Computed values

| Crystal | Space group | Case | Theory | Remark | Result | observed |
|---|---|---|---|---|---|---|
| Pt₃Al | I4/mcm | - | PET-MAD-S 1.6 (machine-learned potential) | - | mean atomic volume 14.8 Å3/atom | - |
| orthorhombic Bi2Se3 | Pnma | (001) surface, 22.9 Å film | LAK | doubtful: it includes the strain energy of another functional's geometry | surface energy γ 0.24 J/m² | - |
| ZrTiO4 | P21 | (100) surface, 4.8 Å film | LDA | - | average distance from each atom to its closest neighbor 1.897 Å; z_max − z_min of the slab's atomic positions 4.090 Å; minimum nearest-neighbour distance 1.766 Å | - |
| TiMoFe₂ (110) | P4/mmm | 4.2 Å slab | PBE | - | vacuum work function 4.38 eV | - |
| InGa3As4 | P3m1 | - | PBE+D4 | doubtful: it includes the strain energy of another functional's geometry | enthalpy of mixing ΔH_mix from the P63mc end members InAs and GaAs 24.88 meV per atom | - |
| D022 TiAl₃ (100) | - | 7.6 Å slab | PBEsol | - | vacuum work function 4.42 eV | - |
| ZrTiSiGe | P21/m | - | PBEsol | - | enthalpy of formation -0.84 eV/atom | - |
| AgBiS₂ (112̄0) | R3̄m | 8.0 Å slab | PBEsol | - | average distance from each atom to its closest neighbor 2.465 Å; z_max − z_min of the slab's atomic positions 6.566 Å; minimum nearest-neighbour distance 2.324 Å | - |
| YAgO2 | P63/mmc | Cd substituting for Ag, under +1.2% of biaxial strain in the (0001) plane (on the ordered crystal's own axes), 1 in 8 | PBE | - | calculated width of the largest electronic gap close to EF 1.799 eV; calculated energy separation between the highest filled and lowest empty states 0.000 eV | - |
| CoF₃ (101̄0) | R3̄c | 5.9 Å slab | PBE+U | not the ground state | ionization energy 8.56 eV | - |
| rutile SnO₂ | P4₂/mnm | neutral oxygen vacancy, calculated in a cell of 24 atoms | HSE06@PBE | - | calculated width of the largest electronic gap close to EF 1.776 eV; calculated energy separation between the highest filled and lowest empty states 1.776 eV | undoped SnO2 (P42/mnm): band gap 3.54 eV |
| ordered PtGe₀.₅Si₀.₅ (010) | P2₁/m | 7.4 Å slab | PET-OMat-S (machine-learned potential) | - | surface energy γ 1.15 J/m² | - |
| Cu₂InAlO₄ (101̄0) | P3̄m1 | 13.3 Å slab | r²SCAN+rVV10 | - | calculated energy band gap 0.61 eV | - |
| CaSn | Cmcm | - | PBE | - | mean atomic volume 30.8 Å3/atom | - |
| Sn₂GeZnO₄ | Pm | two-dimensional crystal, layer number N = 1 | rVV10 | - | directional harmonic mean hole mass ⟨1/mh*⟩⁻¹ 3.650 m₀ | - |
| Bi₃SbTe₆ | Cm | two-dimensional crystal, layer number N = 1 | HSE06 | - | electron affinity 4.18 eV | - |
| RuAl₂ | P3̄m1 | - | PBE | doubtful | average vF 5.009 10⁵ m/s | - |
| ScZrGa2 | Pmmm | - | PET-OMat-S (machine-learned potential) | - | mean atomic volume 18.9 Å3/atom | - |
| La4Ti5Te3O24 | P1 | neutral O vacancy (site 22 of 24), 36-atom cell | r2SCAN | - | calculated width of the largest electronic gap close to EF 2.501 eV; calculated energy separation between the highest filled and lowest empty states 2.501 eV | - |
| Co₄Ni₃PtB₄ | Amm2 | - | PBEsol | - | enthalpy of formation -0.27 eV/atom | - |
| LiOH | P4/nmm | manganese substitutional on lithium, -1% (001) epitaxial strain, dopant fraction 1/8 | PBE+D3(BJ) | - | substitutional energy 4.24 eV | - |
| wurtzite AlP | P63mc | (11-20) surface, 17.4 Å film | HSE06@PBE | - | ionization energy 6.15 eV | - |
| LiSi₂N₃ (110) | Cmc2₁ | 9.2 Å slab | PBE0@PBE | - | calculated energy band gap 5.67 eV | bulk LiSi2N3 (Cmc21): optical gap 6.4 eV (the energy of exciton creation, at an unstated temperature, by diffuse reflectance) |
| Al₄N₃F₃ | C2 | - | PET-MAD-S 1.6 (machine-learned potential) | - | softest optical mode frequency at q = 0 (negative if unstable) 146.8 cm-1 | - |
| beta-Ag2Te | P21/c | (010) surface, 8.8 Å film | PBEsol | - | DOS within ~0.2 eV of EF 0.096 states/eV per atom | - |
| B2 NiAl (110) | Pm3̄m | 10.1 Å slab | LDA | - | vacuum work function 4.86 eV | work function 4.81 eV (CsCl structure (B2), (110) face, photoemission low-energy cutoff) |
| Sc₄GeTe₇ | P3̄m1 | iodine substitutional on tellurium (site 4 of 4), 1 in every 21 substituted | LDA | doubtful: the moment doesn't fit the electron count, so bands are partly filled on this k-mesh | total spin magnetic moment of the cell 0.582 μ_B; highest spin moment of any atom 0.091 μ_B | - |
| In₃Al₂GaSe₆ | - | two-dimensional crystal | PBE+rVV10L | - | effective mass of electrons 0.19 m₀ | - |
| ordered ZnS₀.₅Se₀.₅ (112̄0) | P3m1 | 9.6 Å slab | HSE06@PBE | - | calculated lowest direct band-gap energy E_dir 3.403 eV | - |
| TaWMo | Fmm2 | (110) surface, 6.6 Å film | PBE | - | vacuum work function 3.99 eV | - |
| BiAs (112̄0) | R3m | 8.4 Å slab | PBEsol | doubtful: this method may have relaxed the cell to another structure than the given one | surface energy γ 0.45 J/m² | - |
| γ-CuTi-type TiAg | - | gold substitutional on silver, 1 in every 16 substituted | WC | - | DOS within ~0.4 eV of EF 0.550 states/eV per atom | - |